At the PBEsol level, NbTiN2 (P4/mmm, no. 123) shows a volume of 9.9 Å3/atom.
At the PBEsol0 level, In6SbAs2P3 (P31m) (-1% biaxial strain in the (0001) plane) shows a calculated smallest direct gap of 1.025 eV.
At the vdW-DF-cx level, CrNbCSi (R3m, no. 160) (biaxially strained by -1.6% in the (0001) plane) shows a magnetic moment of 0.06 Bohr magnetons per atom.
At the revPBE level, IrNi2Cu2 (R-3m) (on the lattice of CoNi2Cu2) shows a N(E) within ~0.2 eV of EF of 1.066 states/eV per atom.
According to HSE06, Pb2HfTiO6 (P4mm, no. 99) has a calculated E_gap of 3.56 eV.
According to PBEsol, ZrHg3 (Pm-3m, no. 221) has an incompressibility of 103 GPa.
At the PBEsol level, Na2PdC2 (P-3m1, no. 164) shows a theoretical density of 3.265 g cm⁻³, an average nearest-neighbor distance ⟨dNN⟩ of 1.952 Å, an a of 4.459 Å, a c of 5.211 Å and a mean distance between the sodium site and the 12 closest atoms of 3.041 Å. As measured, it has a = 4.464 Å (powder diffraction).
At the r2SCAN level, 3C-silicon carbide (F-43m, no. 216) shows a theoretical density of 3.224 g cm⁻³, an average nearest-neighbor distance ⟨dNN⟩ of 1.886 Å, an a of 4.355 Å and a mean distance between the carbon site and the 4 closest atoms of 1.886 Å. Measurements on it find a density of 3.2 g/cm³ (3C, 300 K) and a = 4.359 Å (β (fcc)).
According to PET-OMat-S+D3(BJ) (machine-learned potential), Mo4SSe4Te3 (P3m1) has a Hill shear modulus of 32.89 GPa, a Young's modulus (Voigt–Reuss–Hill average) of 82.43 GPa, a single-crystal elastic constant C11 of 160.2 GPa, a single-crystal elastic constant C12 of 49.15 GPa, a single-crystal elastic constant C13 of 16.88 GPa and a single-crystal elastic constant C33 of 69.14 GPa.
According to PET-MAD-S 1.6 (machine-learned potential), ordered Hf0.75Zr0.25O2 (Pmm2, no. 25) (biaxially strained by +1.6% in the (100) plane) has a volume of 11.4 Å3/atom.
At the HSE06@PBE level, a 2D slab of thallium gallium disulfide (TlGaS2) (remark: doubtful) shows an ionisation energy of 6.21 eV.
According to PBEsol, ordered Ta0.25Nb0.75N (Imm2, no. 44) has a volume of 10.4 Å3/atom.
At the rev-vdW-DF2 level, TiMo4Te6Se4 (P3m1) shows a formation energy of -0.33 eV/atom.
According to PBE+U, Cu2MnF4 (P4122) has a magnetic moment of 0.00 Bohr magnetons per atom.
At the r2SCAN level, ZrNb5CN5 (P3m1, no. 156) (+2% uniaxial strain parallel to [11-20]) shows a N(E) within ~0.4 eV of EF of 0.264 states/eV per atom, a total energy per atom referenced to zero strain of 5.821 meV/atom and a uniaxial stress (tension positive) of 9.050 GPa.
At the MACE-MPA-0 (machine-learned potential) level, Li2TaNbO6 (R-3, no. 148) shows an incompressibility of 141 GPa.